First-principles data

We ran r²SCAN on half-Heusler ZrNiSn [F-43m] and found that its bulk modulus K is 132 GPa. In experiments on BaMoO4 (I41/a), the bulk modulus is 56 GPa (scheelite, high-pressure synchrotron powder X-ray diffraction). We ran LDA on scheelite-type barium molybdate [I41/a] and found that its bulk modulus K is 72 GPa. Measurements on Dy (P63/mmc) find a bulk modulus of 40.3 GPa (piston-cylinder compression). We ran PBE+D3 on α-dysprosium and found that its bulk modulus K is 42 GPa. Experiment gives CoSb3 (Im-3) a bulk modulus of 90 GPa (skutterudite). We ran HSE06+D3 on CoSb3 [Im-3] and found that its bulk modulus K is 108 GPa. Measurements on BaMgF4 (Cmc21) find a bulk modulus of 60.65 GPa (orthorhombic, 293 K, adiabatic, Hill average of measured single-crystal constants, ultrasonic pulse). When BaMgF4 (barium magnesium fluoride) [Cmc21] is calculated with r2SCAN+D4, the bulk modulus K is 61 GPa. Measurements on KMnF3 (Pm-3m) find a bulk modulus of 64 GPa (cubic perovskite, 298 K, Murnaghan equation of state fit, X-ray diffraction under pressure). When cubic perovskite KMnF3 [Pm-3m] (on the r2SCAN+U structure) is calculated with RPA, the bulk modulus K is 71 GPa. In experiments on ThO2 (Fm-3m), the bulk modulus is 195.3 GPa. When ThO2 [Fm-3m] is calculated with GGA-PBE, the bulk modulus K is 188 GPa. When CoF2 (P42/mnm) is measured, the bulk modulus is 108.7 GPa. When rutile-type cobalt(II) fluoride is calculated with rVV10, the bulk modulus K is 111 GPa. In the lab, CrN (Fm-3m) shows a bulk modulus of 257 GPa (powder, 300 K, synchrotron X-ray diffraction in a large-volume press). When rock salt chromium nitride [Fm-3m] is calculated with optB86b-vdW, the bulk modulus K is 263 GPa. Experiment gives CuCrO2 (R-3m) a bulk modulus of 156 GPa (delafossite, powder, 298 K, 3rd-order Birch-Murnaghan fit, high-pressure XRD). We ran BEEF-vdW, Reuss's bound, as under hydrostatic pressure on CuCrO2 [R-3m] and found that its bulk modulus K is 129 GPa. When YAB (YAB) is calculated with MS2, Reuss's bound, as under hydrostatic pressure, the bulk modulus K is 193 GPa. We ran B3LYP on filled skutterudite PrFe4P12 and found that its bulk modulus K is 140 GPa. Experiment gives In2O3 (Ia-3) a bulk modulus of 184 GPa (powder, synchrotron XRD in diamond anvil cell at room temperature). When bixbyite indium oxide is calculated with r2SCAN, Reuss's bound at 300 K, the bulk modulus K is 163 GPa. Measurements on SmAlO3 (Pnma) find a bulk modulus of 198 GPa (orthorhombic perovskite, Brillouin scattering). When SmAlO3 (samarium aluminate) [Pnma] is calculated with r2SCAN+D3, the bulk modulus K is 204 GPa. In the lab, ZrMo2 (Fd-3m) shows a bulk modulus of 200.4 GPa (C15, sample with 5% Mo second phase, 0.7% porosity, ultrasonic velocities). We ran revPBE on C15 ZrMo2 and found that its bulk modulus K is 183 GPa. Experimentally, NaNO2 (Imm2) has a bulk modulus of 21.9 GPa (single crystal, diamond-anvil single-crystal XRD). When NaNO2 [Imm2] is calculated with BLYP, the bulk modulus K is 23 GPa. When BeO (P63mc) is measured, the bulk modulus is 212 GPa (bromellite, wurtzite, assuming K' = 4). We ran PBE+D3 on alpha-beryllium oxide and found that its bulk modulus K is 218 GPa. In experiments on Mg(OH)2 (P-3m1), the bulk modulus is 46 GPa (Brillouin scattering). When brucite (magnesium hydroxide) is calculated with rev-vdW-DF2, Reuss's bound, as under hydrostatic pressure, the bulk modulus K is 44 GPa. We ran HSEsol on BGO (bismuth germanate) and found that its bulk modulus K is 58 GPa. In the lab, NiS (P63/mmc) shows a bulk modulus of 156 GPa (NiAs type, isothermal, powder XRD). When alpha-nickel(II) sulfide [P63/mmc] is calculated with optB88-vdW, the bulk modulus K is 136 GPa. In experiments on AgCl (Fm-3m), the bulk modulus is 43.41 GPa (rock salt, 295 K, adiabatic, from single-crystal elastic constants, ultrasonic pulse). When rock-salt AgCl [Fm-3m] is calculated with HSE, the bulk modulus K is 42 GPa. When MgIn2S4 [Imma] is calculated with r²SCAN, the bulk modulus K is 74 GPa. When Li2B4O7 (lithium tetraborate) [I41cd] is calculated with HSE06+D3, Reuss's bound, as under hydrostatic pressure, the bulk modulus K is 40 GPa. Measurements on Ga2O3 (C2/m) find a bulk modulus of 182.6 GPa (single crystal, resonant ultrasound spectroscopy). When beta-Ga2O3 [C2/m] is calculated with HSE06+D3, the bulk modulus K is 188 GPa. Experimentally, YSb (Fm-3m) has a bulk modulus of 58 GPa. We ran BLYP on NaCl-type yttrium antimonide and found that its bulk modulus K is 55 GPa. As measured, NiCr2O4 (I41/amd) has a bulk modulus of 183 GPa (powder, 300 K, synchrotron XRD in helium-loaded diamond-anvil cell). We ran HSE on spinel nickel chromite [Fd-3m] and found that its bulk modulus K is 198 GPa. Measurements on YAl2 (Fd-3m) find a bulk modulus of 80 GPa. When cubic Laves phase yttrium dialuminide is calculated with LAK, the bulk modulus K is 88 GPa. We ran r2SCAN+D3 on LuMnO3 [P63cm] and found that its bulk modulus K is 180 GPa. Experimentally, TiBe12 (I4/mmm) has a bulk modulus of 136 GPa (ceramic, ultrasonic velocity). We ran vdW-DF3-opt2 on TiBe12 [I4/mmm] and found that its bulk modulus K is 129 GPa. We ran vdW-DF-cx, Reuss's bound, as under hydrostatic pressure on ReB4 (rhenium tetraboride) [P63/mmc] and found that its bulk modulus K is 305 GPa. In experiments on GaS (P63/mmc), the bulk modulus is 37 GPa. When β-gallium(II) sulfide [P63/mmc] is calculated with LDA, Reuss's bound, as under hydrostatic pressure, the bulk modulus K is 29 GPa. Measurements on BaSnO3 (Pm-3m) find a bulk modulus of 146 GPa (cubic, ceramic). When cubic barium stannate [Pm-3m] is calculated with optB88-vdW, the bulk modulus K is 142 GPa.